DFT results

Calculations on tetragonal La₂MoO₆ in I4₁/acd with r2SCAN meta-GGA yield a lattice thermal conductivity along a at 300 K by the Boltzmann equation in r2SCAN of 3.44 W/(m K), a lattice thermal conductivity along b at 300 K by the Boltzmann equation in r2SCAN of 3.44 W/(m K), a lattice thermal conductivity along c at 300 K by the Boltzmann equation in r2SCAN of 2.41 W/(m K), a free path beyond which half of the heat is carried at 300 K by the Boltzmann equation in r2SCAN of 10.9 nm, a mean lattice thermal conductivity with one isotope of each element at 300 K by the Boltzmann equation in r2SCAN of 3.12 W/(m K) and a share of the heat-carrying phonons' scattering that is by four-phonon collisions at 300 K by the Boltzmann equation in r2SCAN of 6.7 %. With r2SCAN meta-GGA, we obtain for tetragonal AgInS₂ a lattice thermal conductivity along a at 300 K by the Boltzmann equation in r2SCAN of 0.94 W/(m K), a lattice thermal conductivity along b at 300 K by the Boltzmann equation in r2SCAN of 0.94 W/(m K), a lattice thermal conductivity along c at 300 K by the Boltzmann equation in r2SCAN of 1.00 W/(m K), a free path beyond which half of the heat is carried at 300 K by the Boltzmann equation in r2SCAN of 20.6 nm, a mean lattice thermal conductivity with one isotope of each element at 300 K by the Boltzmann equation in r2SCAN of 0.96 W/(m K) and a share of the heat-carrying phonons' scattering that is by four-phonon collisions at 300 K by the Boltzmann equation in r2SCAN of 37.7 %. With r2SCAN+rVV10, we obtain for orthorhombic AsO₂ in Pnma a lattice thermal conductivity along a at 300 K by the Boltzmann equation in r2SCAN of 1.88 W/(m K), a lattice thermal conductivity along b at 300 K by the Boltzmann equation in r2SCAN of 4.14 W/(m K), a lattice thermal conductivity along c at 300 K by the Boltzmann equation in r2SCAN of 2.01 W/(m K), a free path beyond which half of the heat is carried at 300 K by the Boltzmann equation in r2SCAN of 10.2 nm, a mean lattice thermal conductivity with one isotope of each element at 300 K by the Boltzmann equation in r2SCAN of 2.69 W/(m K) and a share of the heat-carrying phonons' scattering that is by four-phonon collisions at 300 K by the Boltzmann equation in r2SCAN of 15.8 %. With r2SCAN+rVV10, we obtain for beta-LiGaO₂ a lattice thermal conductivity along a at 300 K by the Boltzmann equation in r2SCAN of 23.14 W/(m K), a lattice thermal conductivity along b at 300 K by the Boltzmann equation in r2SCAN of 21.06 W/(m K), a lattice thermal conductivity along c at 300 K by the Boltzmann equation in r2SCAN of 25.17 W/(m K), a free path beyond which half of the heat is carried at 300 K by the Boltzmann equation in r2SCAN of 125.3 nm, a mean lattice thermal conductivity with one isotope of each element at 300 K by the Boltzmann equation in r2SCAN of 23.62 W/(m K) and a share of the heat-carrying phonons' scattering that is by four-phonon collisions at 300 K by the Boltzmann equation in r2SCAN of 3.8 %. Experimentally, it has a thermal conductivity of 17 W/(m K) (single crystal, 295 K, 3-omega).